First-principles data

At the r²SCAN+rVV10 level, CdSn4Te5 [R-3m] shows a cell volume per atom of 31 Å³/atom.
According to r²SCAN, an intermetallic Pt4CuBe2(001) slab [I4/mmm, no. 139] has a specific surface energy of 1.8 J m-2.
At the r²SCAN level, the (101) surface of Y2NiN [Cmcm] (no spin) shows a specific surface energy of 1.0 J m-2.
At the r²SCAN+U+rVV10 level, V2O5 (vanadia) [C2/m, no. 12] shows a cell volume per atom of 11 Å³/atom. Measurements on V2O5 (C2/m) find a volume of 12.42 Å³/atom (diffraction).
At the r²SCAN level, cobalt zirconium tin telluride (CoZr2SnTe2) [P-4m2, no. 115] shows a largest local moment of 1.79 μB, a saturation magnetisation μ_0M_s of 0.00 T, a Fermi-level spin polarization magnitude of 0.00 % and an E(lowest non-FM order) − E(FM) of -48 meV per magnetic atom.
According to r²SCAN, intermetallic LiTa5Os4 [C2/m, no. 12] has a cell volume per atom of 16 Å³/atom.
At the r²SCAN level, copper vanadium oxide (Cu2VO4) [I4_1/amd, no. 141] shows a total magnetic moment per atom of 0.1 μB/atom.
According to r²SCAN+rVV10, a neutral Se vacancy in MgAlSbSe [R3m] (Se-rich) has a defect formation energy of 4.2 eV.
At the r²SCAN level, titanium manganese germanide (TiMnGe) [Pnma, no. 62] shows a formation energy from the elements of -0.6 eV atom⁻¹.
At the r²SCAN+D4 level, a GeSbI(0001) slab [R-3m, no. 166] shows an IP of 5.4 eV.
At the r²SCAN level, L10 CuAu [P4/mmm] shows a formation energy from the elements of -0.1 eV atom⁻¹. In the lab, it shows a formation enthalpy of -18 kJ/mol, or -0.0932 eV per atom (at 320 K, by liquid tin solution calorimetry).
According to r²SCAN+rVV10, the (001) surface of RuIrTe4 [P21/c] has a work function φ of 4.6 eV.
According to BEEF-vdW, on RPBE's structures, an intermetallic Fe4ZnGa(001) slab [C2/m, no. 12] (slab: large) has an adsorption energy ΔE_H calculated with the BEEF-vdW functional of -0.34 eV, an adsorption energy ΔE_N calculated with the BEEF-vdW functional of -0.61 eV and an E_ads(H) − E_ads(N) (BEEF-vdW) of 0.27 eV.
According to HSE, ZnSnTeO6 [Pbcn, no. 60] has a cell volume per atom of 11 Å³/atom.
According to r²SCAN+U, a Co3O4(OH)2(010) slab [Pnma, no. 62] (on: anion) has an E_ads(H) on an anion of -2.30 eV.
According to r²SCAN+rVV10, AlTaO4 (aluminium tantalate) [C2/m, no. 12] has a total magnetic moment per atom of 0.0 μB/atom.